Within PBEsol, a neutral Sb vacancy (site 1 of 5) in monoclinic Al4Ga2AsSb5 (C2, monoclinic) (36-atom supercell, elemental reference states) is found to have a formation energy of 3.03 eV. Within MS-B86bl, a neutral Mg vacancy (site 1 of 2) in Mg2ScVO6 (R3) (40-atom cell) is found to have a net spin moment of the cell of 2 μB and a largest spin moment on one atom of 0.573 μB. Within PBEsol, tetragonal IrBaGe (P4/nmm, tetragonal) is found to have a volume of 27.4 Å³ per atom. A Li substitutional on Pd (site 2 of 3) in orthorhombic Ga3CuPd4Y2 (C222, orthorhombic) (on 1 of 12 sublattice sites) was studied in r2SCAN, where its substitution energy equals 0.99 eV. HNiOCl (R3m) was studied in HISS, where its computed band gap equals 5.43 eV. Within HSE06, monoclinic Sn2HgZnTl4S8 (P2, monoclinic) is found to have a mean distance from Hg to its 2 nearest neighbours of 2.443 Å and a mean distance from Zn to its 2 nearest neighbours of 2.363 Å. Within optB88-vdW, a neutral Te vacancy (site 3 of 7) in monoclinic Mo3WSTe7 (Cm, monoclinic) (periodic cell with 24 atoms) is found to have a computed gap between filled and empty levels of 0.000 eV. a (001)-oriented monoclinic TaTiO4 surface (P2/c, monoclinic) (10.0 Å thick film) was studied in HSE06, where its ionization potential equals 5.12 eV. monoclinic Nb2Ta2HfC5 (C2/m, monoclinic) was studied in SG4, where its density of states within about 0.4 eV of the Fermi level equals 0.317 states/eV per atom. PdTeO3 (C2/m) was studied in r²SCAN+rVV10 (remark: doubtful), where its mean electron effective mass equals 0.78 electron masses. Within r2SCAN, a (001)-oriented orthorhombic La2Sb surface (Pnma, orthorhombic) (21.0 Å thick film) is found to have a computed band gap of 0.00 eV. Experiment gives bulk La2Sb (I4/mmm) a band gap of 0 eV (a metal, no gap). The (100) surface of Ba2InTe4 (P21/m) (7.8 Å film) was studied in r²SCAN+SOC (remark: doubtful), where its work function equals 4.56 eV. tetragonal PdMnSrAs2 (I-4m2, tetragonal) was studied in PBEsol, where its net magnetic moment equals 0.67 μB per atom. Within PBEsol, triclinic GeBiTe3 (P-1, triclinic) is found to have a lattice constant a of 4.194 Å, a lattice constant b of 6.078 Å and a lattice constant c of 12.02 Å. ScLiHfSe4 (Imma) was studied in PET-MAD-S 1.6 (machine-learned potential), where its formation energy equals -1.70 eV per atom. Within HISS, In4GaPAs4 (Cm) is found to have a computed smallest direct gap of 0.988 eV and a hole mass (harmonic mean over directions) of 0.140 m_e. Within r2SCAN, a (010)-oriented monoclinic HgBa2O2Br2 surface (C2/m, monoclinic) (6.4 Å thick film) is found to have a computed band gap of 3.36 eV. Within PBE0, CaWO4 (I41/a) is found to have a computed widest gap near the Fermi level of 6.604 eV and a computed gap between filled and empty levels of 6.604 eV. Within HSE06, rhombohedral TiHfFeLiO6 (R3, rhombohedral) is found to have a density of 5.988 g/cm³, a mean distance to the nearest neighbour of 1.941 Å, a lattice constant a of 5.171 Å, a lattice constant c of 13.84 Å, a mean distance from Ti to its 3 nearest neighbours of 1.852 Å and a mean distance from Hf to its 3 nearest neighbours of 2.022 Å. a (100)-oriented orthorhombic CoTiGe surface (Pnma, orthorhombic) (6.1 Å thick film) was studied in BEEF-vdW (remark: doubtful: it includes the strain energy of another functional's geometry), where its surface energy equals 2.25 J/m². A Hg substitutional on Ga (site 1 of 6) in monoclinic Ga2TeS (Cm, monoclinic) (on 1 of 18 sublattice sites) was studied in PET-OMat-S+D3(BJ) (machine-learned potential), where its substitution energy equals 1.10 eV. Within HISS, cubic NiPtV6 (Pm-3, cubic) is found to have a density of states within about 0.4 eV of the Fermi level of 0.722 states/eV per atom. Within WC, tetragonal Ga2PdPtCa (I-4m2, tetragonal) is found to have a density of states within about 0.4 eV of the Fermi level of 0.489 states/eV per atom. Within PET-MAD-S 1.6 (machine-learned potential), a (11-20)-oriented rhombohedral RuLa2Si surface (R3m, rhombohedral) (10.4 Å thick film) is found to have a surface energy of 0.99 J/m². orthorhombic Ga2In2PdSr (Cmc21, orthorhombic) was studied in LDA, where its computed band gap equals 0.00 eV. a (11-20)-oriented rhombohedral NiPt2Co surface (R-3m, rhombohedral) (5.3 Å thick film) was studied in PBEsol, where its density of states within about 0.2 eV of the Fermi level equals 1.371 states/eV per atom, its spin polarisation near the Fermi level equals -64.58 % and its largest spin moment on one atom equals 2.084 μB. Ga substituting for In (site 6 of 7) in In7P2As2Sb3 (R3m) (3.57% Ga) was studied in r2SCAN, where its computed gap between filled and empty levels equals 0.000 eV. An I substitutional on Se (site 1 of 4) in rhombohedral Al2Zn3Se6 (R3, rhombohedral) (on 1 of 24 sublattice sites) was studied in r2SCAN, where its computed widest gap near the Fermi level equals 2.393 eV and its computed gap between filled and empty levels equals 0.000 eV. Within PBEsol, the (100) surface of tetragonal TlS (I4/mcm) (3.8 Å film) is found to have an electron affinity of 4.46 eV. Within r²SCAN+D3(BJ), a Ge substitutional on Sn in monoclinic SnPt2Ca2 (C2/m, monoclinic) (on 1 of 6 sublattice sites) is found to have a substitution energy of 0.07 eV. A neutral La vacancy in tetragonal AlNi4La2P3 (P-4m2, tetragonal) (30-atom supercell, elemental reference states) was studied in r²SCAN+SOC (remark: doubtful: it includes the strain energy of another functional's geometry), where its formation energy equals 4.50 eV. Within PBEsol, tetragonal Al5Ni4Ru (P4/m, tetragonal) is found to have a volume of 12.1 Å³ per atom.